DFT results

Compound & Symmetry & Case & Method & Remark & Result & lab value \\
\hline
rhombohedral MgAl10O16 & R3m & ε_[1-100] = +1.6%, uniaxial & G0W0+BSE & - & refractive index at 589 nm including excitonic effects 1.717 & unstrained MgAl10O16 (spinel, Fd-3m): refractive index 1.729 (at 589 nm, synthetic, MgO.5Al2O3) \\
orthorhombic ordered ZnS0.25Se0.75 & Pmm2 & - & GGA-PBEsol & - & conduction-band effective mass 0.11 m_e & - \\
tetragonal Mg6SnAl & P4/mmm & (100) plane strained biaxially by +0.5% & HSE & - & computed bandgap 0.00 eV & - \\
tetragonal CuSbN2 & I-42d & - & GGA-PBEsol & without LO-TO splitting & maximum zone-center phonon frequency (no LO-TO splitting) 604 1/cm & - \\
orthorhombic YSi3 & Cmcm & under 2 GPa & r²SCAN & - & a 3.810 Å; unit-cell edge length b 20.86 Å; cell length c 3.753 Å; density 3.855 g/cc; average nearest-neighbor distance 2.478 Å; average distance from the Si site to its first coordination shell 2.658 Å & - \\
Ta2Se & P4/nmm & -3% biaxial strain in the (001) plane, other dimensions held & HSE06+D3(BJ) & - & density of states within about 0.2 eV of the Fermi energy 0.309 states/eV per atom; E_strained − E_unstrained 49.63 meV per atom; average in-plane stress (tensile positive) -16.81 GPa & - \\
tetragonal GdPd2P2 & I4/mmm & - & r²SCAN & - & net spin moment 1.40 Bohr magnetons per atom & - \\
monoclinic ordered Mg0.25Hg0.75S0.5Te0.25Se0.25 & Pm & - & PET-OMat-S (machine-learned potential) & - & Voigt–Reuss–Hill shear modulus 13.95 GPa; E_VRH 37.68 GPa; Poisson's ratio (Voigt–Reuss–Hill average) 0.350; speed of sound (longitudinal, polycrystalline) 3.088 km s⁻¹; transverse acoustic velocity vT in polycrystalline form 1.482 km s⁻¹; θD from the mean sound velocity 160.9 K & - \\
tetragonal Zn2SnTe4 & I-42m & - & HSE & - & computed bandgap 1.15 eV & - \\
monoclinic C2H6Cu & P2_1/c & - & r2SCAN+D3(BJ) & - & average of the 2 shortest interatomic distances from the Cu site 2.016 Å & - \\
orthorhombic RuCo2PtRh2Al6 & Pmm2 & - & GGA-PBEsol & - & formation energy per atom -0.85 eV/atom & - \\
tetragonal PbNbNO2 & P4/mmm & - & CHGNet 0.3.0 (machine-learned potential) & without LO-TO splitting & maximum zone-center phonon frequency (no LO-TO splitting) 457 1/cm & - \\
trigonal InPbGaF6 & P312 & - & HSE & - & strong-absorption onset (α = 10 μm⁻¹) 4.386 eV; reflectivity at 589 nm 6.903 %; optical constant n at 589 nm 1.713; Im(ñ) at 589 nm 0.000; optical constant n at 193 nm 1.854; Im(ñ) at 193 nm 0.667 & - \\
Co4RuSi5 & P4/m & - & SOGGA & - & density of states within about 0.2 eV of the Fermi energy 0.643 states/eV per atom & - \\
Sr4Sb2S & I4/mmm & - & SevenNet-l3i5 (machine-learned potential) & - & formation energy per atom -1.28 eV/atom & - \\
rhombohedral MnFeCoNi & R3m & (0001) plane strained biaxially by +3% & MEAM (force field) & - & E_strained − E_unstrained 17.96 meV per atom; average in-plane stress (tensile positive) 7.814 GPa & - \\
hexagonal SrAuAs & P-6m2 & - & GGA-PBEsol & - & cell volume per atom 24.2 Å³/atom & - \\
monoclinic TiSnPt2S8 & C2/m & - & GGA-PBEsol & doubtful & hole effective mass mh* harmonically averaged over directions 0.598 m_e & - \\
TiAu4 & Pnma & +0.75% biaxial strain in the (001) plane & HSE & - & cell volume per atom 17.1 Å³/atom & - \\
triclinic C14H4S12 & P-1 & biaxially strained by -3% in the (001) plane, cell otherwise fixed & HSE06+D3(BJ) & - & computed bandgap 1.87 eV & - \\
orthorhombic CoNi3Al4 & Pmmm & (100) plane strained biaxially by +1% & r²SCAN & - & density of states within about 0.2 eV of the Fermi energy 0.439 states/eV per atom; E_strained − E_unstrained 1.445 meV per atom; average in-plane stress (tensile positive) 2.472 GPa & - \\
C14H6Br2O2 & P-1 & at 8 GPa & rVV10 & - & longest C bond length in the first coordination shell 1.463 Å; volumetric change -20.14 % & - \\
hexagonal MgAl2B6 & P6/mmm & - & r²SCAN & - & compression modulus 189 GPa & - \\
monoclinic MgCd2SSe2 & Cm & - & r²SCAN & - & transverse acoustic velocity vT in polycrystalline form 1.917 km s⁻¹; θD from the mean sound velocity 214.9 K & - \\
chalcopyrite CuAlTe2 & - & - & GGA-PBEsol & - & computed bandgap 1.15 eV & band gap 2.18 eV (single crystal, 80 K, absorption edge from transmission and reflection) \\
rhombohedral NaScBi2O6 & R3 & - & HSE & - & formation energy per atom -1.77 eV/atom & - \\
Mg5ZnSe3Te3 & P3m1 & +0.75% biaxial strain in the (11-20) plane & PET-MAD-S 1.6 (machine-learned potential) & - & cell volume per atom 29.3 Å³/atom & - \\
monoclinic Sc4Te3S4 & C2/m & - & r²SCAN & doubtful & hole effective mass mh* harmonically averaged over directions 0.398 m_e & - \\
rhombohedral Pb3Si13 & R3m & ε_[0001] = -1.5%, uniaxial & GGA-PBEsol & - & computed bandgap 0.00 eV & - \\
monoclinic Ta8Nb3 & C2/m & (001) plane strained biaxially by -1% & r²SCAN & - & longest Nb bond length in the first coordination shell 2.890 Å; strain along the (001) plane normal 1.151 % & - \\
hexagonal Cu6BiSn & P-6m2 & - & GGA-PBEsol & - & cell volume per atom 14.7 Å³/atom & - \\
monoclinic ordered Sc2P0.5As0.5Bi & P2/m & (010) plane strained biaxially by -3% & OFR2 & - & cell volume per atom 21.7 Å³/atom & - \\